hafnium pentatelluride (No. 63)
functional: r2SCAN+rVV10
incompressibility: 25 GPa

Cr2Zr2TiO12 (No. 60)
functional: DFT (r2SCAN)
incompressibility: 37 GPa

Ta2WC3 (Immm)
functional: DFT (r2SCAN)
incompressibility: 352 GPa

chopinite magnesium orthophosphate (No. 14)
functional: DFT (r2SCAN)
incompressibility: 93 GPa
experiment: bulk modulus 81.6 GPa (chopinite (Mg-sarcopside), Mg3(PO4)2-II, powder, 300 K, synchrotron energy-dispersive XRD)